Calculated properties

With DFT (PBE), we obtain for Ca2 Co1 O6 Re1 (I4/m) a highest spin magnetic moment among all atomic sites of 2.308 μ_B.

With PET-OMat-S (machine-learned potential), we obtain for Co3 Fe1 Mn1 Ni3 (P4mm) a stiffness matrix element C44 of 123.8 GPa, a polycrystalline Poisson's ratio ν (Hill average) of 0.296, a polycrystalline longitudinal sound velocity of 5.625 km/s, a polycrystalline shear wave velocity of 3.030 km/s and a Debye temperature ΘD from the average sound velocity of 451.3 K.

Calculations on Al1 Ga3 N4 (Cm) with revPBE yield a theoretical E_gap of 2.05 eV. Measurements on Al0.25Ga0.75N (alloy, amorphous) find an optical gap of 4.1 eV (film, from transmission cutoff near 300 nm, UV-visible transmission).

With r2SCAN meta-GGA, we obtain for cubic Li3Bi (Fm-3m) (remark: doubtful) a theoretical Eg (direct) of 1.717 eV.

With MACE-MPA-0 (machine-learned potential), we obtain for cubic La2O3 (Ia-3) a cell volume per atom of 18.5 Å^3/atom. When it is measured, the volume is 18.62 Å³/atom (diffraction).

With optB88-vdW, we obtain for zinc chloride (R-3m) a shear modulus (VRH average) of 14.51 GPa, an E_Hill of 37.83 GPa, a stiffness matrix element C11 of 84.57 GPa, a stiffness matrix element C12 of 31.06 GPa and a stiffness matrix element C13 of 13.36 GPa.

With PBE+D3(BJ), we obtain for Al1 B1 N2 (P-4m2) ((001) plane strained biaxially by -0.5%) a cell volume per atom of 8.0 Å^3/atom.

With MACE-MPA-0 (machine-learned potential), we obtain for Bi1 Cu1 Te2 (Pnma) a cell volume per atom of 30.6 Å^3/atom.

With DFT (PBEsol), we obtain for strontium hafnate (Amm2) (P = 10 GPa) a D_calc of 7.881 g/cm^3, an average nearest-neighbor distance of 2.189 Å and a shortest distance between hafnium and a neighbouring atom of 2.022 Å. Experiment gives SrHfO3 (perovskite) at ambient pressure a density of 7.74 g/cm³ (from unit-cell volume).

With DFT-LDA, we obtain for C14 ScFe2 ((10-10) plane strained biaxially by -3%) a density of electronic states g(E) within roughly 0.4 eV on either side of the Fermi level of 0.925 states/eV per atom, a spin polarisation in the vicinity of the Fermi level of 2.61 % and a highest spin magnetic moment among all atomic sites of 1.539 μ_B.

Calculations on Ga1 Mn2 Si1 (Pmn21) (FM ordering) with DFT (PBE) yield a cell volume per atom of 13.1 Å^3/atom.

With DFT (PBEsol), we obtain for Hf1 O6 Sr2 Ti1 (Pmm2) ((010) plane strained biaxially by +1.5%) a conduction-band effective mass of 1.99 mₑ.

With DFT (PBEsol), we obtain for Ba1 O6 Pb1 Zr2 (Cm) ((100) in-plane biaxial strain of -2.25%, no out-of-plane cell relaxation) a conduction-band effective mass of 0.59 mₑ.

Calculations on GeInSbTe4 (I-4m2) (on the lattice of GeBiSbTe4) with DFT-LDA (remark: doubtful) yield a density of electronic states g(E) within roughly 0.2 eV on either side of the Fermi level of 0.346 states/eV per atom.

With PBE+D3(BJ), we obtain for indium monotelluride (P63/mmc) (-0.8% axial strain in the [11-20] direction) a theoretical Eg (direct) of 0.369 eV. Experiment gives InTe (P63/mmc) a band gap of 1.8 eV (film, 2 layers, scanning tunnelling spectroscopy).

With DFT (PBEsol), we obtain for Co2 Ti1 (Fd-3m) (fixed ZrCo2 cell) a minimum optical phonon frequency ω_min at the Γ point (imaginary modes negative) of 65.26 cm-1.

With DFT (PBEsol), we obtain for Fe1 Ni1 O2 (P4/mmm) a cell volume per atom of 9.2 Å^3/atom.

Calculations on ZrClF (P63/mmc) with DFT-LDA yield a cell volume per atom of 21.5 Å^3/atom.

With PBE+U, we obtain for Mn1 O6 Sc1 Sr3 (C2/c) an a-axis lattice constant of 9.096 Å, a length of lattice vector b of 9.823 Å, a lattice parameter c of 6.956 Å and a conventional unit cell angle β of 93.30 degrees.

With DFT-LDA, we obtain for C4 Si3 Ta1 (P3m1) a cell volume per atom of 11.1 Å^3/atom.

Calculations on Ge1 O8 Ti1 Zr2 (Cm) with DFT (PBEsol) (remark: doubtful) yield a direction-averaged hole mass mh (harmonic mean) of 4.375 mₑ.

With DFT (PBE), we obtain for Al2 B1 In1 N4 (P3m1) an a-axis lattice constant of 3.116 Å, a lattice parameter c of 10.23 Å, a D_calc of 4.545 g/cm^3 and an average nearest-neighbor distance of 1.802 Å.

With DFT-LDA, we obtain for C3 Pb1 Si3 Sn1 (P3m1) (+1.5% shear, axes [1-100] and [0001]) a density of electronic states g(E) within roughly 0.2 eV on either side of the Fermi level of 0.237 states/eV per atom.

Calculations on TiSn3S6Se2 (Cm) (+1.2% biaxial strain in the (001) plane) with DFT (PBEsol) yield an a-axis lattice constant of 12.51 Å, a length of lattice vector b of 7.599 Å, a lattice parameter c of 7.179 Å, a D_calc of 4.432 g/cm^3, an average nearest-neighbor distance of 2.507 Å and a shortest S–neighbor distance in the first coordination shell of 2.343 Å.

With PET-MAD-S 1.6 (machine-learned potential), we obtain for Ag3CuIn8 (C222) (-1.5% biaxial strain in the (001) plane) an E_strain of 2.743 meV/atom and an average of the two in-plane principal stresses (tension taken as positive) of -1.385 GPa.

With CHGNet 0.3.0 (machine-learned potential), we obtain for Cu2 Ir1 (P-3m1) ((0001) in-plane biaxial strain of -4.5%, no out-of-plane cell relaxation) a minimum optical phonon frequency ω_min at the Γ point (imaginary modes negative) of 68.05 cm-1.

Calculations on Ni2 Os1 Si1 (Fm-3m) with DFT (PBEsol) yield a D_calc of 11.92 g/cm^3, an average nearest-neighbor distance of 2.477 Å, an a-axis lattice constant of 5.719 Å and a mean distance between the osmium site and the 8 closest atoms of 2.477 Å.

With DFT (PBE), we obtain for Ge1 Re1 Se4 (P3m1) (P = 0.5 GPa) a density of electronic states g(E) within roughly 0.2 eV on either side of the Fermi level of 0.599 states/eV per atom, a spin polarisation in the vicinity of the Fermi level of 62.15 % and a highest spin magnetic moment among all atomic sites of 0.656 μ_B.

Calculations on Nb2AgCu (P4mm) with PET-MAD-S 1.6 (machine-learned potential) (remark: without LO-TO splitting) yield a highest optical phonon frequency at Γ of 235 cm-1.

With WC, we obtain for Y2ScGaN4 (P4mm) a conduction-band effective mass of 0.20 mₑ.

Calculations on Al2InGaO6 (P-3m1) with r2SCAN meta-GGA yield a theoretical E_gap of 3.57 eV.

With MACE-MPA-0 (machine-learned potential), we obtain for HgMnSeTe (P3m1) a shear modulus (VRH average) of 13.43 GPa, an E_Hill of 36.03 GPa, a stiffness matrix element C11 of 60.33 GPa, a stiffness matrix element C12 of 36.43 GPa, a stiffness matrix element C13 of 22.02 GPa and a stiffness matrix element C33 of 60.87 GPa.